Calculated properties

Q: What does DFT-r2SCAN give for Fe6Sn2C in P-3m1?
A: The mean atomic volume is 13.0 Å^3/atom.

Q: What does r²SCAN+rVV10 give for the (110) surface of HgBeSe2 in I-42d?
A: The E_surf is 0.47 J m-2.

Q: What does r²SCAN+U give for Li2NiFe2O5 in C2/m?
A: The formation enthalpy is -1.65 eV per atom.

Q: What does r²SCAN+rVV10 give for Cu3WSe5 in No. 113?
A: The volumetric mass density is 6.26 g/cm^3, the decomposition energy ΔE_d (compound minus competing phases) is 31 meV atom⁻¹, the cohesive energy per atom is 4.11 eV per atom and the DOS(E_F) is 0.32 per eV per atom.

Q: What does DFT-r2SCAN give for CsMn2SbBr2 in No. 16?
A: The maximum magnetic moment on an individual atom is 4.41 μ_B, the μ_0M_s is 0.00 T and the energy by which FM order is favored over the best competing order is -211 meV per magnetic atom.

Q: What does DFT-r2SCAN give for CdMoS2 in No. 187?
A: The formation enthalpy is -0.66 eV per atom.

Q: What does r²SCAN+rVV10 give for GaMoTe2 in No. 12?
A: The magnetization M is 0.00 μ_B/atom.

Measurements on SrNiF6 (R-3m) find a volume of 12.02 Å³/atom (diffraction).
Q: What does DFT-r2SCAN give for SrNiF6 in No. 148?
A: The mean atomic volume is 13.4 Å^3/atom.